Relaxed structures from a DFT study of BP (F-43m) with C on 6.25% of the B sites (2.7×10²¹ cm⁻³); periodic array of neutral dopants, at the undoped r2SCAN lattice

They can include metastable forms, forms that only their symmetry keeps from distorting, and reference structures, such as a clean host or a free molecule. Many lattices were held, and may come from another functional.

A doped cell (B15CP16), relaxed in r2SCAN on the undoped crystal's lattice:
{"group": "I-43m", "cell": {"a": 9.072}, "sites": [["B", "6b", 0, 0, 0.5], ["B", "24g", 0.0013, 0.2487, 0.7513], ["C", "2a", 0, 0, 0], ["P", "8c", 0.1235, 0.1235, 0.1235], ["P", "24g", 0.1251, 0.374, 0.374]]}
